Simulation summary

- GaMn$_{2}$Zn (P4/mmm, no. 123): DFT-PBEsol volume per atom 13 A^3/atom
- Mg2Cu3SbO6 (R-3c), -1.6% biaxial strain in the (10-10) plane: N12-SX computed direct gap E$_{g}$,dir 2.657 eV
- gold(III) chloride (P2$_{1}$/c, no. 14), biaxially strained by +3% in the (001) plane: MACE-MPA-0+D3(BJ) (machine-learned potential) E$_{strain}$ 2.037 meV atom⁻¹, average of the two in-plane principal stresses (tension taken as positive) 0.334 GPa
- B2 nickel monoaluminide (Pm$\bar{3}$m, no. 221): DFT-PBEsol bulk modulus B$_{0}$ 174 GPa; vs experimental value: bulk modulus = 166 GPa
- BaCa$_{2}$CdMgZn$_{2}$ (R3m, no. 160): DFT-r2SCAN density of states within about 0.2 eV of the Fermi energy 0.825 states/eV per atom, polycrystalline shear modulus in the Voigt-Reuss-Hill approximation 10.07 GPa, VRH Young's modulus 26.56 GPa, C$_{11}$ 51.66 GPa, C$_{12}$ 21.73 GPa, C$_{13}$ 17.85 GPa
- Hf$_{3}$In$_{3}$Ti$_{2}$ (Immm, no. 71): DFT-r2SCAN bulk modulus B$_{0}$ 111 GPa
- L12 CoPt$_{3}$, biaxially strained by +2% in the (110) plane: DFT-HSE06 density of states within about 0.2 eV of the Fermi energy 0.459 states/eV per atom, DOS spin polarization near E$_{F}$ 6.93 %, largest single-site spin moment (m$_{max}$) 2.442 Bohr magnetons; vs experimental value: unstrained CoPt3 (Pm-3m): ordered moment = 1.64 μB (for Co, polarized neutron diffraction)
- N2O (Pnma), +2.25% shear strain between [001] and [100]: mTASK (remark: doubtful: the result may have an error that comes from the set-up or the analysis) average electron effective mass 6.11 m_e
- MgCo2BiO6 (R3), at 12 GPa: DFT-PBEsol volume per atom 9 A^3/atom
- tungsten oxytetrachloride (I4, no. 79): optB88-vdW volume per atom 23 A^3/atom; vs experimental value: volume = 23.94 Å³/atom (diffraction)
- KLu$_{2}$NbO$_{6}$ (P2$_{1}$/c, no. 14): DFT-HSE06 computed direct gap E$_{g}$,dir 5.008 eV
- C$_{4}$MoSiZr$_{2}$ (P3m1, no. 156): MACE-MPA-0 (machine-learned potential) E$_{form}$ 0.1 eV atom⁻¹